Simulation summary

Within HSE06, TaIrSn (F-43m) is found to have a computed band gap of 1.61 eV. In experiments on TaIrSn (F-43m), the optical gap is 2.4 eV (diffuse reflectance). Within HSE06, SbOI (No. 62) is found to have a computed band gap of 2.76 eV.